Computed values

When spinel ZnCr2Se4 is calculated with PBE+U, the volume is 22 Å³/atom. When NdAlO3 (R-3c) is calculated with HSE06, the volume is 11 Å³/atom. As measured, NdAlO3 (R-3c) has a volume of 10.69 Å³/atom (diffraction). When columbite-type NiNb2O6 is calculated with LAK, the volume is 11 Å³/atom. Measurements on it find a volume of 11.09 Å³/atom (diffraction). When RbSc(SeO3)2 (P63mc, No. 186) is calculated with PBE, the volume is 18 Å³/atom. In the lab, it shows a volume of 16.57 Å³/atom (298 K, diffraction). When Li2WO4 (R-3, No. 148) is calculated with r2SCAN, the volume is 13 Å³/atom. Experiment gives it a volume of 13.61 Å³/atom (diffraction). When KEuGeS4 (P21) is calculated with LAK, the volume is 27 Å³/atom. When KEuGeS4 (P21) is measured, the volume is 25.33 Å³/atom (167 K, diffraction). We ran B3LYP on EuAuSb (P63/mmc, No. 194) and found that its volume is 29 Å³/atom. In experiments on it, the volume is 26.70 Å³/atom (diffraction). When Zn3As2 (P42/nmc) is calculated with PBE, the volume is 21 Å³/atom. When it is measured, the volume is 20.33 Å³/atom (diffraction). When CsCl-type ZrRu is calculated with B3LYP, the volume is 18 Å³/atom. Experimentally, it has a volume of 17.16 Å³/atom (diffraction). We ran PBEsol on AlVTe2O8 (P21/c, No. 14) and found that its volume is 13 Å³/atom. Experiment gives it a volume of 13.05 Å³/atom (298 K, diffraction). When A15 V3Sn is calculated with vdW-DF3-opt2, the volume is 15 Å³/atom. Experiment gives it a volume of 15.23 Å³/atom (diffraction). When V2CAs MAX phase is calculated with PBE0, the volume is 11 Å³/atom.